Crystal & Space group & Case & experiment & Theory & Remark & Result \\
\hline
TaWTe₄ & - & nanosheet & - & RPBE & - & N(E) within ~0.2 eV of E_F 0.647 states/eV per atom \\
HfMo₂N₃ & C2/m & under uniaxial strain of -1.6% in the [010] direction & - & r2SCAN & - & a 12.52 Å; b-axis lattice constant 2.908 Å; lattice constant c 7.660 Å; volumetric mass density 10.85 g cm⁻³; mean nearest-neighbour distance 2.186 Å; d_min(Hf–first shell) 2.187 Å \\
AuVO2 & R-3m & spins alternating (0001) planes & - & PBE+D3(BJ) & - & mean atomic volume 13.4 A^3/atom \\
In2TeSe & - & sheet, +1.5% biaxial strain in its plane & - & LDA & doubtful & ionisation energy 5.93 eV \\
K₂TlIn & F-43m & - & - & PET-OMat-S (machine-learned potential) & - & compression modulus 13 GPa \\
Ta₂Nb₂AsP₃ & C2 & under uniaxial strain of +1% in the [100] direction & - & r2SCAN & - & a 4.801 Å; b-axis lattice constant 11.45 Å; lattice constant c 4.753 Å; volumetric mass density 9.098 g cm⁻³; mean nearest-neighbour distance 2.540 Å; d_min(P–first shell) 2.527 Å \\
1T-NiTe₂ & - & - & - & optB88-vdW & doubtful & bulk resistivity × MFP, c direction 13.29 10⁻¹⁶ Ω m² \\
RuAl & P2₁3 & constrained to the RuSi lattice & - & PET-MAD-S 1.6 (machine-learned potential) & - & longitudinal sound speed in the polycrystalline material 6.605 km s⁻¹; isotropic aggregate V_S 3.496 km s⁻¹; Debye temperature derived from elastic moduli 493.3 K \\
wurtzite MgTe & P6₃mc & under an applied pressure of 4 GPa & MgTe (β, wurtzite, P63mc) at ambient pressure: band gap = 3.49 eV (direct) & PBE+D3(BJ)+SOC & - & calculated minimum vertical band gap 2.862 eV \\
TiTa₂WCo₈ & P3m1 & - & - & PBEsol & - & calculated VBM–CBM gap 0.00 eV \\
Au₂CuSn₃ & C2/m & - & - & r²SCAN+rVV10 & - & N(E) within ~0.4 eV of E_F 0.334 states/eV per atom \\
SnSTe & F-43m & - & - & PBEsol & - & N(E) within ~0.4 eV of E_F 0.340 states/eV per atom; Voigt–Reuss–Hill shear modulus 7.67 GPa; Hill Young's modulus E_H 21.45 GPa; elastic tensor component C11 46.97 GPa; elastic tensor component C12 29.12 GPa; elastic tensor component C44 6.93 GPa \\
Ge2SSe & Pmn21 & - & - & LDA & - & compression modulus 48 GPa \\
CuAu-type CuInSe₂ & - & under an applied pressure of 2 GPa & CuInSe2 (I-42d) at ambient pressure: Poisson's ratio = 0.35 (polycrystal, 295 K, from pulse-echo speeds of sound); CuInSe2 (chalcopyrite, I-42d) at ambient pressure: Debye temperature = 218 K; CuInSe2 (diamond-like, I-42d) at ambient pressure: longitudinal speed of sound = 3.77 km/s (literature experiment), transverse speed of sound = 2.1 km/s (literature experiment) & PBEsol & doubtful: the k-mesh, or the interpolation on it, may be too coarse & elastic tensor component C44 28.37 GPa; Poisson's ratio (Hill) 0.374; longitudinal sound speed in the polycrystalline material 4.093 km s⁻¹; isotropic aggregate V_S 1.837 km s⁻¹; Debye temperature derived from elastic moduli 215.6 K \\
tetragonal BaTiO3 & P4mm & - & volume = 12.86 Å³/atom (diffraction) & PET-OMat-S (machine-learned potential) & - & mean atomic volume 13.5 A^3/atom \\
NaMoO3 & Pm-3m & - & - & PBE & - & mean atomic volume 11.9 A^3/atom \\
ScAlN₂ & P4/mmm & - & - & PBE & - & Voigt–Reuss–Hill shear modulus 166.2 GPa; Hill Young's modulus E_H 395.8 GPa; elastic tensor component C11 462.1 GPa; elastic tensor component C12 50.79 GPa; elastic tensor component C13 130.7 GPa \\
w-BN & - & - & BN (hexagonal (h-BN), P63/mmc): smallest direct gap = 6.4 eV (film, 300 K, photocurrent spectroscopy) & HSE06@PBE & - & calculated minimum vertical band gap 9.927 eV \\
alpha-cristobalite SiO₂ & P4₁2₁2 & under an applied pressure of 1.5 GPa & SiO2 (P41212) at ambient pressure: highest zone-centre phonon = 1196 cm⁻¹ (powder, infrared spectroscopy) & Vashishta (force field) & without LO-TO splitting & highest-frequency Γ mode without LO–TO splitting 619 1/cm \\
Mg₂CuZnO₄ & R3m & - & - & WC & - & formation energy from the elements -1.91 eV/atom \\
T2-V₅B₂Si & - & under uniaxial strain of +2% in the [110] direction & unstrained V5B2Si (I4/mcm): volume = 11.38 Å³/atom (diffraction) & PET-OMAD-S (machine-learned potential) & - & mean atomic volume 11.0 A^3/atom \\
D019 Ti₃Ga & P6₃/mmc & - & - & PBEsol & - & wavenumber of the lowest-lying optical phonon at the Brillouin zone centre (negative if imaginary) 133.4 1/cm \\
PdWSe₄ & P2/m & - & - & rev-vdW-DF2 & - & N(E) within ~0.2 eV of E_F 0.592 states/eV per atom \\
AlCu2InO4 & P-3m1 & - & - & r²SCAN+D3(BJ) & - & elastic tensor component C33 479.3 GPa; elastic tensor component C44 26.16 GPa; Poisson's ratio (Hill) 0.353; longitudinal sound speed in the polycrystalline material 6.235 km s⁻¹; isotropic aggregate V_S 2.970 km s⁻¹; Debye temperature derived from elastic moduli 439.1 K \\